Calculated properties

With r2SCAN, we obtain for a dilute In solute in Hf2N [P42/mnm] a heat of solution of In of 3.23 eV, a heat of solution of In at saturation of 3.83 eV and a change of volume by one atom of In of 2.9 Å³.
In experiments on MnCoGe (hexagonal Ni2In-type, P63/mmc), the ordered moment is 2.4 μB (for Mn, NMR). In experiments on MnCoGe (orthorhombic TiNiSi-type, Pnma), the saturation moment per atom is 1.287 μB (literature measurement). With r2SCAN, we obtain for MnCoGe [P63mc] (remark: the magnetic order is undecided) a largest atomic moment of 3.55 μB, a magnetisation of 0.00 T, a size of the spin polarisation at Fermi level of 0.00 % and a lead of parallel spins over the best other order of -2 meV per magnetic atom.